PBEsol predicts that tetragonal Cs3RbSe2 (cesium rubidium selenide) (P-4m2) has a ΔEf of -1.09 eV per atom.
rSCAN predicts that CoB (Pnma) (remark: doubtful: the average over energy may be far from the value at the Fermi level itself, and can even change the other way) has an electronic density of states near the Fermi level (within about 0.2 eV) of 0.192 states/eV per atom.
OFR2 gives trigonal Na2ReF6 (sodium rhenium fluoride) (P-3m1) a calculated bandgap of 1.49 eV.
PBEsol gives tetragonal HoSe (holmium selenide) (I4/mmm) (+3% strain along the [100] axis, no transverse cell relaxation) a magnetic moment per atom of 0.00 μ_B/atom.
r²SCAN gives cubic PdSe2 (palladium selenide) (Pa-3) (+3.6% shear deformation between [110] and [001]) an E(ε) − E(0) of 2.404 meV per atom and a σ_shear of 1.030 GPa.
r²SCAN predicts that orthorhombic Ca-Al-Ga compound Ca2Al3Ga5 (Amm2) has an electronic density of states near the Fermi level (within about 0.2 eV) of 0.216 states/eV per atom.
r2SCAN0 gives TlPbI3 (Pnma) a calculated minimum direct band gap of 4.105 eV. As measured, TlPbI3 (Cmcm) has a band gap of 2.17 eV (single crystal, UV-vis-IR absorption spectroscopy).
r²SCAN predicts that tetragonal Ti-Ir-Ni-Al compound Ti2Ir3Ni2Al3 (P4mm) has a calculated bandgap of 0.00 eV.